{"compound": "MnPdGe", "space_group": "P-62m", "method": "GGA-PBEsol", "heat of formation [eV atom⁻¹]": -0.31}
{"compound": "Bi2Sb2Se3Te3", "space_group": "C2/m", "system": "sheet, 2 layers", "method": "PBE+D3(BJ)", "conduction band minimum below the vacuum level [eV]": 4.63}
{"compound": "(11-20) rhombohedral InBNP surface", "space_group": "No. 160", "system": "8.5 Å thick film", "method": "HSE", "computed smallest valence-to-conduction band gap at the same k-point [eV]": 0.908}
{"compound": "(10-10) trigonal Pb3SeTe2 surface", "space_group": "No. 164", "system": "3.9 Å thick film", "method": "GGA-PBEsol", "conduction band minimum below the vacuum level [eV]": 4.04}
{"compound": "HfWC", "space_group": "P3m1", "system": "(11-20) surface, 4.6 Å film", "method": "GGA-PBE", "density of electronic states g(E) within roughly 0.2 eV on either side of the Fermi level [states/eV per atom]": 0.576}
{"compound": "zinc-blende GaSb", "space_group": "F-43m", "method": "PBE+D3(BJ)", "remark": "doubtful: the k-mesh, or the interpolation on it, may be too coarse", "longitudinal sound velocity vl (polycrystalline) [km s⁻¹]": 3.665, "polycrystalline shear wave velocity [km s⁻¹]": 1.837, "Debye temperature (elastic) [K]": 198.8, "measured": "longitudinal speed of sound = 4.26 km/s (298 K), transverse speed of sound = 2.52 km/s, Debye temperature = 265 K"}
{"compound": "rhombohedral Si2CGe", "space_group": "No. 160", "method": "GGA-PBEsol", "remark": "doubtful", "density of electronic states g(E) within roughly 0.4 eV on either side of the Fermi level [states/eV per atom]": 0.254}
{"compound": "monoclinic InAl6P7", "space_group": "No. 8", "system": "neutral In_Al (site 4 of 6), 42 atoms per supercell", "method": "GGA-PBEsol", "mean outward NN displacement Δr around the defect [Å]": 0.135, "maximum host-atom displacement Δr_max [Å]": 0.144}
{"compound": "(100) tetragonal Ta2Ga3 surface", "space_group": "No. 83", "system": "9.6 Å thick film", "method": "PET-MAD-S 1.6 (machine-learned potential)", "surface energy σ [J/m²]": 1.70}
{"compound": "tetragonal IrRhAl4", "space_group": "No. 139", "system": "Zn_Rh, 1-in-4 replacement", "method": "GGA-PBE", "density of electronic states g(E) within roughly 0.4 eV on either side of the Fermi level [states/eV per atom]": 0.320}
{"compound": "SiS2", "system": "(110) film, about 10 Å thick", "method": "HSE06@PBE", "computed smallest valence-to-conduction band gap at the same k-point [eV]": 3.603}
{"compound": "L12 AuAg3", "space_group": "No. 221", "method": "GGA-PBE", "heat of formation [eV atom⁻¹]": -0.05}
{"compound": "Zr2Rh", "space_group": "I4/mcm", "method": "WC", "density of electronic states g(E) within roughly 0.2 eV on either side of the Fermi level [states/eV per atom]": 1.370}
{"compound": "Ni2GeSi", "space_group": "Pmm2", "method": "MACE-MPA-0 (machine-learned potential)", "mean atomic volume [A^3/atom]": 12.4}
{"compound": "(11-20) rhombohedral dicalcium nitride surface", "space_group": "No. 166", "system": "5.4 Å thick film", "method": "r²SCAN", "density of electronic states g(E) within roughly 0.2 eV on either side of the Fermi level [states/eV per atom]": 0.579}
{"compound": "trigonal Cd2HgSeTe2", "space_group": "No. 156", "method": "PET-OMat-S (machine-learned potential)", "G_VRH [GPa]": 14.62, "aggregate Young's modulus Y (VRH) [GPa]": 38.71, "second-order elastic constant C11 [GPa]": 60.26, "second-order elastic constant C12 [GPa]": 26.72, "second-order elastic constant C13 [GPa]": 23.29, "second-order elastic constant C33 [GPa]": 62.68}
{"compound": "tetragonal ordered AlAs0.5P0.5", "space_group": "No. 115", "system": "Ge_Al, 1-in-16 replacement", "method": "PBE+D3(BJ)", "remark": "doubtful: it includes the strain energy of another functional's geometry", "substitution energy E_sub [eV]": 1.85}
{"compound": "fcc scandium dihydride", "method": "GGA-PBEsol", "density of electronic states g(E) within roughly 0.4 eV on either side of the Fermi level [states/eV per atom]": 0.241}
{"compound": "(110) orthorhombic SnSeS surface", "space_group": "No. 74", "system": "5.3 Å thick film", "method": "HSE06@PBE", "computed smallest valence-to-conduction band gap at the same k-point [eV]": 1.922}
{"compound": "beta-Ge3N4", "space_group": "P63/m", "system": "(0001) surface, 6.2 Å film", "method": "HSE06@PBE", "valence band maximum below the vacuum level [eV]": 7.01}
{"compound": "trigonal ordered W0.75Mo0.25S0.5Se1.5", "space_group": "No. 156", "method": "GGA-PBEsol", "computed largest Eg near the Fermi energy [eV]": 0.609, "computed highest occupied to lowest unoccupied eigenvalue gap [eV]": 0.609}
{"compound": "trigonal silver indium sulfide", "space_group": "No. 156", "method": "PET-OMat-S (machine-learned potential)", "mean atomic volume [A^3/atom]": 25.5, "measured": "AgInS2 (R-3m): volume = 19.76 Å³/atom (diffraction)"}
{"compound": "Ta3CN2", "space_group": "Amm2", "system": "(010) surface, 4.6 Å film", "method": "GGA-PBE", "electron work function [eV]": 4.31}
{"compound": "SnSi5", "space_group": "I-4m2", "system": "(100) surface, 4.0 Å film, hydrogen-capped", "method": "HSE06@PBE", "valence band maximum below the vacuum level [eV]": 5.11}